- LiSe$_2$Sm [R$\bar{3}$m]: the Hubbard-I limit (on PBEsol, with multiplets scaled to measurement) valency of the f-element ion within the Hubbard-I approximation 3, valence-band-to-f charge-transfer energy in the Hubbard-I approximation 2.2 eV
- Tb2Ir2CuBe [C2/m]: the Hubbard-I limit (on PBEsol, with multiplets scaled to measurement) valency of the f-element ion within the Hubbard-I approximation 3, valence-band-to-f charge-transfer energy in the Hubbard-I approximation 3.5 eV
- terbium disulfide (TbS$_2$) [P2$_1$/c]: the Hubbard-I limit (on PBEsol, with multiplets scaled to measurement) valency of the f-element ion within the Hubbard-I approximation 3, valence-band-to-f charge-transfer energy in the Hubbard-I approximation 4.5 eV
- EuVO4 [I41/amd]: the Hubbard-I limit (on PBEsol, with multiplets scaled to measurement) valency of the f-element ion within the Hubbard-I approximation 3, valence-band-to-f charge-transfer energy in the Hubbard-I approximation 3.6 eV